aluminium tantalate (space group Cmmm) by MACE-MPA-0 (machine-learned potential) -> lowest optical-branch frequency at the BZ center (negative for an imaginary mode) 125.0 cm^-1
ZrWAlC (space group P$\bar{3}$m1), ordered P3m1 structure with 0% unlike-atom pairs by rSCAN (remark: doubtful: it includes the strain energy of another functional's geometry) -> energy relative to the ordered P$\bar{6}$m2 structure 33.00 meV per atom
Pt$_2$NiCu$_9$ (space group P4/mmm), strained +2.4% in shear between [001] and [100] by DFT (PBEsol) (remark: doubtful) -> density of states N(E) averaged over approximately E$_F$ ± 0.4 eV 0.484 states/eV per atom, shear stress τ 2.226 GPa
β-VSO5 (space group Pnma) by PBE+U -> atomic volume 12.4 Å3/atom; vs measured: volume = 11.70 Å³/atom (292 K, diffraction)
Ba3CaTa2O9 (space group P-3m1) by DFT-LDA -> atomic volume 14.1 Å3/atom
Cu6STe5 (space group Pmm2), +1% biaxial strain in the (001) plane by r2SCAN meta-GGA -> density of states N(E) averaged over approximately E$_F$ ± 0.4 eV 0.486 states/eV per atom
Mo₃ReS₈ (space group #187) by vdW-DF -> calculated electronic band gap 0.00 eV
14H-silicon carbide by DFT (PBE) (remark: doubtful: it includes the strain energy of another functional's geometry) -> E$_{form}$ -0.24 eV/atom; vs measured: SiC (β, cubic, F-43m): formation enthalpy = -65.3 kJ/mol, or -0.338 eV/atom (298 K)
In$_5$Sn (space group R32) by DFT-LDA -> atomic volume 25.2 Å3/atom
BiSbSe2Te (space group R3m) by SevenNet-l3i5+D3(BJ) (machine-learned potential) -> second-order elastic constant C$_{44}$ 22.77 GPa
Sn5S3Se7 (space group Cm), +2.4% biaxial strain in the (010) plane by B3LYP -> calculated direct band gap 1.792 eV
PtSSe, 2D sheet by DFT (PBE) -> mean nearest-neighbour distance 2.456 angstrom, height difference Δz between the highest and lowest atoms 2.546 angstrom, lattice constant a 3.659 angstrom, mean distance d$_{avg}$ of the 6 nearest atoms from the Pt site 2.467 angstrom